Comparing methods with experiment: lattice constant c

luzonite (Cu3AsS4). Calculations give 10.41 Å with PBEsol and 10.48 Å with r2SCAN. In the lab it is 10.44 Å.

CuCNS (P63mc). Calculations give 10.86 Å with PBEsol, 10.91 Å with r2SCAN and 10.94 Å with HSE06. Experiment gives 10.938 Å.

BaMg2Ge2 (I4/mmm). Calculations give 11.37 Å with r2SCAN and 11.32 Å with PBEsol. Experiment gives 11.33 Å (diffraction).

Ce5Si3 (I4/mcm). Calculations give 12.57 Å with PBEsol. In the lab it is 13.77 Å.